{"formula": "YSc2TlN", "sg": "P4/mmm, No. 123", "xc": "r2SCAN", "cell volume per atom [Å³/atom]": 19}
{"formula": "Mg13InTe7Se7", "sg": "P1", "xc": "HSEsol", "cell volume per atom [Å³/atom]": 30}
{"formula": "Ta2PtSe6", "sg": "Cc, No. 9", "xc": "r²SCAN+rVV10", "cell volume per atom [Å³/atom]": 23}
{"formula": "Zr3As", "sg": "P42/n", "case": "no spin", "xc": "r2SCAN", "cell volume per atom [Å³/atom]": 21}
{"formula": "SiC", "sg": "P6_3/mmc, No. 194", "experiment": "SiC (R3m): volume 10.36 Å³/atom (diffraction)", "xc": "r2SCAN", "cell volume per atom [Å³/atom]": 10}
{"formula": "MgTe", "sg": "Pnnm, No. 58", "experiment": "MgTe (P63mc): volume 33.00 Å³/atom (diffraction)", "xc": "r2SCAN", "cell volume per atom [Å³/atom]": 35}
{"formula": "PdCrO4", "sg": "Pmn2_1, No. 31", "xc": "r2SCAN", "cell volume per atom [Å³/atom]": 10}
{"formula": "Ba26LuO26N", "sg": "Fm-3m, No. 225", "xc": "r²SCAN0", "cell volume per atom [Å³/atom]": 21}
{"formula": "Ba2ZnNiO5", "sg": "P-62m, No. 189", "xc": "r²SCAN+U", "cell volume per atom [Å³/atom]": 15}
{"formula": "Nb13O33", "sg": "C2, No. 5", "xc": "r2SCAN", "cell volume per atom [Å³/atom]": 14}
{"formula": "LiTi4Ta14Re16Bi4", "sg": "P4/mmm, No. 123", "xc": "r2SCAN", "cell volume per atom [Å³/atom]": 18}
{"formula": "Cd2B2O5", "sg": "P-1, No. 2", "experiment": "volume 11.68 Å³/atom (293 K, diffraction)", "xc": "r2SCAN", "cell volume per atom [Å³/atom]": 12}
{"formula": "Bi4Ti3O12", "sg": "P-1, No. 2", "experiment": "Bi4Ti3O12 (Fmmm): volume 12.97 Å³/atom (diffraction)", "xc": "PBEsol", "cell volume per atom [Å³/atom]": 13}
{"formula": "IrBH", "sg": "P4/nmm, No. 129", "xc": "r2SCAN", "cell volume per atom [Å³/atom]": 12}
{"formula": "NiGeTe", "sg": "P2_13, No. 198", "xc": "r2SCAN", "cell volume per atom [Å³/atom]": 19}
{"formula": "Na3VSe4", "sg": "P2_1/c, No. 14", "xc": "r²SCAN+rVV10", "cell volume per atom [Å³/atom]": 25}
{"formula": "MgZrN2", "sg": "P3m1, No. 156", "xc": "r2SCAN", "cell volume per atom [Å³/atom]": 13}
{"formula": "Ta2NbW6Os", "sg": "P4/mmm, No. 123", "xc": "r2SCAN", "cell volume per atom [Å³/atom]": 16}
{"formula": "Bi15SbO8F32", "sg": "P1, No. 1", "xc": "r²SCAN+rVV10", "cell volume per atom [Å³/atom]": 14}
{"formula": "Nb2In2C", "sg": "P63/mmc", "xc": "r2SCAN", "cell volume per atom [Å³/atom]": 18}
{"formula": "TiSi2O6", "sg": "Pbca, No. 61", "xc": "r2SCAN", "cell volume per atom [Å³/atom]": 12}
{"formula": "inverse spinel NiMn2O4", "sg": "P4_122, No. 91", "experiment": "NiMn2O4 (Fd-3m): volume 10.77 Å³/atom (diffraction)", "xc": "r²SCAN+U", "cell volume per atom [Å³/atom]": 11}
{"formula": "La3GeTe2", "sg": "Fddd", "xc": "r²SCAN+rVV10", "cell volume per atom [Å³/atom]": 33}
{"formula": "ordered Cd0.2Zn0.8O", "sg": "Pna2_1, No. 33", "xc": "HSE06", "cell volume per atom [Å³/atom]": 13}
{"formula": "Ta8C7", "sg": "P-3m1, No. 164", "xc": "r2SCAN", "cell volume per atom [Å³/atom]": 12}
{"formula": "Be2GaSi2N5", "sg": "C222_1, No. 20", "xc": "r2SCAN", "cell volume per atom [Å³/atom]": 9}
{"formula": "A15 Nb3Ge", "sg": "Pm-3n", "experiment": "volume 17.25 Å³/atom (diffraction)", "xc": "BEEF-vdW", "cell volume per atom [Å³/atom]": 17}
{"formula": "Pt4InGe3", "sg": "Cmc2_1, No. 36", "xc": "r2SCAN", "cell volume per atom [Å³/atom]": 17}
{"formula": "BaMgSi4O10", "sg": "P4/ncc, No. 130", "xc": "r2SCAN", "cell volume per atom [Å³/atom]": 14}
{"formula": "Cs3Pa3As2P4", "sg": "P-3m1, No. 164", "xc": "r2SCAN", "cell volume per atom [Å³/atom]": 32}
{"formula": "KNaZnSiSe4", "sg": "P4/nbm, No. 125", "xc": "r²SCAN+rVV10", "cell volume per atom [Å³/atom]": 24}
{"formula": "FeAu", "sg": "P4/nmm, No. 129", "xc": "r2SCAN", "cell volume per atom [Å³/atom]": 15}